At the SevenNet-0 (machine-learned potential) level, Y₂PtTe (No. 166) shows a volume of 28 Å³/atom.
According to PET-MAD-S 1.6+D3(BJ) (machine-learned potential), LiGaTe2 (P-4m2) has a volume of 29 Å³/atom.
At the r²SCAN level, LaTiPt₂Zn (No. 119) (+2.25% biaxial strain parallel to (100)) shows a volume of 20 Å³/atom.
At the PET-OMat-S (machine-learned potential) level, CuAgGeSeTe₂ (No. 4) shows a volume of 28 Å³/atom.
According to GGA-PBEsol, HgMoN₂ (No. 186) has a volume of 12 Å³/atom.
According to r²SCAN, InGa2BSb4 (Pm) has a volume of 27 Å³/atom.
At the SevenNet-0 (machine-learned potential) level, CeScSi (No. 139) shows a volume of 24 Å³/atom. When it is measured, the volume is 24.26 Å³/atom (diffraction).
At the r²SCAN level, Hf₂VSi₂Ge (No. 65) shows a volume of 16 Å³/atom.
At the GGA-PBEsol level, SrMnCuP₂ (No. 119) (remark: not the ground state) shows a volume of 17 Å³/atom.
At the GGA-PBEsol level, NaGeO₆I (No. 149) (-2% biaxial strain parallel to (0001)) shows a volume of 12 Å³/atom.
At the HSE level, MoAlB MAB phase (No. 63) shows a volume of 11 Å³/atom. Experimentally, it has a volume of 11.61 Å³/atom (diffraction).
According to HSE, In₅N₂As₃ (No. 44) has a volume of 22 Å³/atom.
At the r²SCAN level, Cd₃Mg₂STe₄ (No. 160) shows a volume of 32 Å³/atom.
According to LDA, HfAuAl (No. 216) has a volume of 20 Å³/atom.
According to CAM-B3LYP, AgBiS2 (P-4m2) has a volume of 29 Å³/atom. Measurements on AgBiS2 (P-3m1) find a volume of 22.79 Å³/atom (diffraction).
At the TM level, PdAuIn₂ (No. 164) shows a volume of 21 Å³/atom.
At the r²SCAN+D4 level, Sr6Ca2N4Se (R3m) (+0.8% biaxial strain in the (0001) plane) shows a volume of 27 Å³/atom.
According to r²SCAN, Li2SrS2 (P-3m1) has a volume of 20 Å³/atom.
According to HSE12, TaNbAu (No. 129) has a volume of 18 Å³/atom.
At the LDA level, NiAs-type MgSe shows a volume of 20 Å³/atom.
According to SOGGA11, Y₃Zn₂CdIn₆ (No. 12) (ε_[010] = +2%, uniaxial) has a volume of 25 Å³/atom.
At the r²SCAN+D3(BJ) level, BiSb₃SeTe₅ (No. 8) shows a volume of 32 Å³/atom.
According to rev-vdW-DF2, Y₂Se₃ (No. 166) has a volume of 28 Å³/atom.
At the r²SCAN level, SrO₂ (No. 71) (at a pressure of 10 GPa) shows a volume of 14 Å³/atom. Experiment gives SrO2 (I4/mmm) at ambient pressure a volume of 13.76 Å³/atom (diffraction).
At the HISS level, RbBrF2 (P63/mmc) (+2% biaxial strain in the (0001) plane) shows a volume of 28 Å³/atom.
According to LDA, ZrPtPdZn (F-43m) has a volume of 16 Å³/atom.
According to r²SCAN+SOC, La₃AuN₃ (No. 123) has a volume of 18 Å³/atom.
At the r²SCAN level, AuAlS2 (P2/c) (+1.5% uniaxial strain along [001]) shows a volume of 19 Å³/atom.
At the B3LYP level, Ba₃SrAsSe₂I (No. 6) shows a volume of 39 Å³/atom.
At the r²SCAN+SOC level, SnCd2Hg2Se5 (I-4m2) shows a volume of 31 Å³/atom.
According to CHGNet 0.3.0 (machine-learned potential), Cu₂GeS₃ (No. 44) (ε_[001] = -1.2%, uniaxial) has a volume of 19 Å³/atom.
At the HSEsol level, Zr₂Hf₃Ir (No. 166) shows a volume of 21 Å³/atom.